NaY2F7 (space group #166) was studied in DFT-r2SCAN, where its density ρ equals 3.94 g/cm^3, its energy relative to competing phases equals 65 meV per atom and its cohesion energy equals 5.68 eV atom⁻¹.
Within r²SCAN+rVV10, YScN2 (space group #166) is found to have a G-modulus of 143 GPa and an elastic modulus of 343 GPa.
The (001) surface of RbSi3BP4 (space group P21/m) was studied in band alignment in G0W0 (on r²SCAN's bands), where its E_vac − E_VBM at the G0W0 level equals 2.48 eV and its depth of the G0W0 conduction band minimum below the vacuum level at the most stable surface equals -0.19 eV.
V4Si5As3(001) (space group #99) (sites: 1) was studied in RPA, on RPBE's structures, where its RPA adsorption energy of H equals -0.29 eV.
InSbF6 (space group #148) was studied in r²SCAN+rVV10, where its bulk modulus B equals 25 GPa.
Ag5Ga3Te8 (space group #81) was studied in DFT-r2SCAN, where its G-modulus equals 12 GPa and its elastic modulus equals 33 GPa.
CaMgPt6 (space group #225) was studied in DFT-r2SCAN, where its magnetic moment per atom equals 0.00 μB/atom.
Within r²SCANh, Ca16La7BeSb8O48 (space group #1) is found to have an energy relative to competing phases of 88 meV per atom.
A missing O atom (v_O) in Sr4As2O (space group #129) was studied in the study of a defect in DD-RSH-CAM (with r²SCAN's lattice and size correction), where its donor ionisation energy EC − ED calculated with DD-RSH-CAM equals 0.23 eV and its separation of the deepest V_O level from EV or EC, whichever is closer (DD-RSH-CAM) equals 0.88 eV.
The (10-11) surface of Zr2InN (space group P63/mmc) was studied in DFT-r2SCAN, where its work function Φ equals 3.81 eV.
Within DFT-r2SCAN, Pm2Zr2O7(100) (space group #4) is found to have a γ_surf of 1.06 J/m².
Within DFT-r2SCAN, PtCd4(110) (space group #229) (remark: on (110), nearest to Pt) is found to have a r2SCAN H2(g) dissociative chemisorption barrier of 0.11 eV and a r²SCAN transition state energy for dissociative chemisorption of H2 of 0.11 eV.
Within DFT-HSE06, InGaS3 (space group #160) is found to have a computed VBM–CBM gap of 2.01 eV. Experimentally, InGaS3 (P61) has a band gap of 2.73 eV (imaging spectroscopic ellipsometry).
Within r²SCAN+U, α-Mn3O4 is found to have a V/N of 11.3 Å3/atom. In experiments on it, the volume is 11.25 Å³/atom (295 K, diffraction).
Within r²SCAN+rVV10, Ca15GeSi16N32 (space group #1) is found to have a magnetic moment per atom of 0.00 μB/atom.
Within r²SCAN+rVV10, CdC2O4 (space group #14) is found to have a formation energy of -1.31 eV atom⁻¹.